Computed values

When the Ag-Cu-Ni-Sn compound AgCuNiSn in #160 is calculated with DFT (PBEsol), the cell volume per atom is 14.8 A^3/atom.
We ran DFT (PBE) on ordered Zr0.5Ti0.5Si in #59 and found that its cell volume per atom is 16.8 A^3/atom.
When lithium cobalt arsenide (Li5Co9As7) in #174 is calculated with DFT (PBE), the cell volume per atom is 13.3 A^3/atom.
We ran DFT (PBEsol) on zirconium chromium nitride (ZrCr2N3) in #164 and found that its cell volume per atom is 9.6 A^3/atom.
We ran DFT (PBEsol) on Ni2In-type Mn2Sn and found that its cell volume per atom is 15.2 A^3/atom. When it is measured, the volume is 15.48 Å³/atom (diffraction).
We ran MACE-MPA-0 (machine-learned potential) on strontium tin sulfide (SrSnS3) in #62 (uniaxially strained by +3% along [100]) and found that its cell volume per atom is 23.7 A^3/atom.
We ran SevenNet-l3i5 (machine-learned potential) on lithium gold sulfide (LiAuS2) in #2 (P-1 configuration, 64% heteroatomic pairs) and found that its cell volume per atom is 21.6 A^3/atom.
We ran DFT (r2SCAN) on indium aluminum oxide (InAlO3) in #221 and found that its cell volume per atom is 9.9 A^3/atom.
We ran MACE-MPA-0 (machine-learned potential) on MgZn2O3 in P3m1 and found that its cell volume per atom is 12.3 A^3/atom.
When Sr3SnTi2O9 in P-3m1 is calculated with DFT-LDA, the cell volume per atom is 12.0 A^3/atom.
When the Fe-Pt-Ni compound FePtNi2 in #99 is calculated with DFT (PBE), the cell volume per atom is 12.5 A^3/atom.
When CdZn4S5 in R3m (+0.75% uniaxial strain along [0001]) is calculated with Stillinger-Weber (force field), the cell volume per atom is 20.8 A^3/atom.
When hexagonal LaBr3 is calculated with DFT-LDA, the cell volume per atom is 29.4 A^3/atom. In the lab, it shows a volume of 30.98 Å³/atom (diffraction).
When the Fe-Pt-Pd compound Fe2PtPd in #47 is calculated with MACE-MPA-0 (machine-learned potential), the cell volume per atom is 14.1 A^3/atom.
When Ga4NAs3 in P3m1 is calculated with DFT (PBEsol), the cell volume per atom is 19.8 A^3/atom.
When Li2TaNbO6 in R3 (-1.5% uniaxial strain along [11-20]) is calculated with MACE-MPA-0 (machine-learned potential), the cell volume per atom is 10.9 A^3/atom.